Crystal  Space group  Case  Functional  Mean atomic volume [Å3/atom]  measured
Al2B2CaO7  R-3c  -  r²SCAN  13.1  -
Na2P  C2/m  -  r²SCAN  22.1  -
alpha-AgSbS2  C2/c  -  r2SCAN+rVV10  23.2  volume = 23.17 Å³/atom (diffraction)
AlCo3Fe2  Cmmm  -  r²SCAN  11.4  -
V3Fe  Fm-3m  -  r²SCAN  12.6  -
In2Ni2Th  C2/m  -  r²SCAN  19.8  -
MgMnN2  Pna21  no spin  r²SCAN  11.1  -
NiTi2  Fd-3m  -  r²SCAN  14.8  volume = 15.11 Å³/atom (diffraction)